GdGaAl3 [Fmm2, No. 42] was studied in PET-OMat-S (machine-learned potential), where its Γ-point frequency of the computational cell's topmost phonon branch equals 372.9 cm⁻¹. MgSiAsP [I212121] was studied in r²SCAN+rVV10, where its harmonic mean of the directional hole effective masses equals 0.314 m0. CaSnO2S [P4mm] was studied in DFT (r2SCAN), where its formation energy per atom equals -2.1 eV per atom. Within DFT-PBEsol, MoSi2-type Zr2Pd [I4/mmm] is found to have a volume per atom of 19 Å3/atom. Experiment gives it a volume of 19.87 Å³/atom (diffraction). Within DFT-PBEsol, Hf3Si2 [P4/mbm, No. 127] is found to have a lowest zone-center optical phonon frequency (negative if imaginary) of 97.41 cm⁻¹. Within B1WC, Hg3Zn3Se4Te2 [Cm] (at 0.5 GPa) is found to have a calculated Eg^dir of 0.702 eV. Within r²SCAN-L, fcc Au is found to have a N(E) within ~0.4 eV of EF of 0.279 states/eV per atom. CdPbTe2 [R3m, No. 160] was studied in MACE-MPA-0 (machine-learned potential) (remark: without LO-TO splitting), where its ω_max(Γ) equals 143 cm⁻¹. Within DFT (r2SCAN), Sc2O2Te [P-3m1, No. 164] is found to have a formation energy per atom of -3.0 eV per atom. Within DFT (r2SCAN), AlYSn2 [I4/mmm, No. 139] (on the lattice of MgYSn2) is found to have a N(E) within ~0.2 eV of EF of 0.407 states/eV per atom, a mean Fermi speed of 8.161 10⁵ m/s, a direction-averaged ωp of 5.741 eV, an unscreened plasma energy in the basal plane of 6.164 eV, a Drude plasma frequency for light polarized along c of 4.786 eV and a direction-averaged ρλ of 14.31 10⁻¹⁶ Ω m². Within TM, La4Ni2Zn2BC [I4/mmm, No. 139] is found to have a calculated Eg of 0.0 eV. Ni2SnSb [P-6m2, No. 187] (+2.4% biaxial strain in the (0001) plane) was studied in DFT (r2SCAN), where its relative change in the (0001) interplanar spacing equals -1.888 %. PdGaAl [F-43m, No. 216] was studied in SevenNet-0 (machine-learned potential), where its volume per atom equals 18 Å3/atom. ZnAlBS4 [I-4, No. 82] was studied in DFT (r2SCAN), where its electron effective mass m* equals 0.51 m0. CdAg [P4/nmm] (on the lattice of AuAg) was studied in WC, where its N(E) within ~0.2 eV of EF equals 0.266 states/eV per atom and its mean Fermi speed equals 11.96 10⁵ m/s. Cs2AlBr5 [P4/mmm, No. 123] was studied in SCAN, where its formation energy per atom equals -1.8 eV per atom. NbSi2C3 [I-4m2, No. 119] was studied in SevenNet-l3i5 (machine-learned potential), where its volume per atom equals 12 Å3/atom. TlSnSe3 [P-31m] was studied in PBEsol+D3(BJ), where its volume per atom equals 26 Å3/atom. Er2BiTe [R-3m, No. 166] was studied in AM05+U, where its N(E) within ~0.2 eV of EF equals 2.611 states/eV per atom, its mean Fermi speed equals 0.810 10⁵ m/s, its spin polarization ratio near the Fermi energy equals -90.14 % and its largest on-site spin moment equals 2.728 μ_B. Within DFT-PBEsol, antiperovskite La3InO [Pm-3m, No. 221] is found to have a volume per atom of 25 Å3/atom. In3AlP3As [Amm2, No. 38] was studied in hybrid DFT (HSE06), where its volume per atom equals 25 Å3/atom. Within HISS, MgCd3Pb2O8 [R-3m, No. 166] (on the lattice of MgCd3Sn2O8) is found to have a calculated Eg^dir of 1.885 eV. Mg5O2Te3 [I-4m2] was studied in MACE-MPA-0 (machine-learned potential), where its formation energy per atom equals -1.4 eV per atom. MgCd3Se4 [P-43m, No. 215] was studied in r²SCAN+D3(BJ)-ATM, where its volume per atom equals 28 Å3/atom. Within DFT (r2SCAN), Mg3Pd6Ag2Au [C2/m, No. 12] is found to have a lowest zone-center optical phonon frequency (negative if imaginary) of 50.86 cm⁻¹. LaYAuZn [F-43m, No. 216] was studied in PET-MAD-S 1.6 (machine-learned potential), where its lowest zone-center optical phonon frequency (negative if imaginary) equals 62.31 cm⁻¹. Within DFT-PBEsol, Ti2Cr [Cmcm, No. 63] (at 4 GPa) (remark: without LO-TO splitting) is found to have an ω_max(Γ) of 278 cm⁻¹. CaZrV2O8 [I-4m2, No. 119] was studied in DFT-PBEsol, where its volume per atom equals 12 Å3/atom. ScTiZn [P4/nmm] was studied in HISS, where its calculated Eg equals 0.0 eV. Ba2Sr2SbBr5 [Immm, No. 71] was studied in DFT (r2SCAN), where its mean electronic dielectric constant ε∞ equals 3.868 and its long-wavelength refractive index n∞ averaged over polarisation directions equals 1.967. Within MACE-MPA-0 (machine-learned potential), Pt4Au [I4/m, No. 87] is found to have a volume per atom of 16 Å3/atom. Within DFT (r2SCAN), PbHg2S3 [Cc] (remark: doubtful: the cell's symmetry or starting geometry may have kept it from a lower structure) is found to have a lowest zone-center optical phonon frequency (negative if imaginary) of 12.40 cm⁻¹.